First-principles data

Calculations on Fe3NiAs2 in #6 with r2SCAN yield a volume of 13.6 Å³/atom. Calculations on Tl2Pb2S3 in #15 with r2SCAN+rVV10 yield a volume of 28.0 Å³/atom. With r2SCAN, we obtain for HoAu2 in #139 a volume of 20.5 Å³/atom. As measured, it has a volume of 20.15 Å³/atom (diffraction). Calculations on HfGa4 in #129 with PBE yield a volume of 17.8 Å³/atom. With r2SCAN, we obtain for CaFe2P4 in #139 (no spin) a volume of 16.0 Å³/atom. With r2SCAN+rVV10, we obtain for Rb4Cu4Br11 in P4/mmm a volume of 28.0 Å³/atom. Calculations on FeCo2Al3 in #123 with r2SCAN yield a volume of 11.8 Å³/atom. Calculations on RbCoZnP2 in I-4m2 with r2SCAN yield a volume of 21.2 Å³/atom.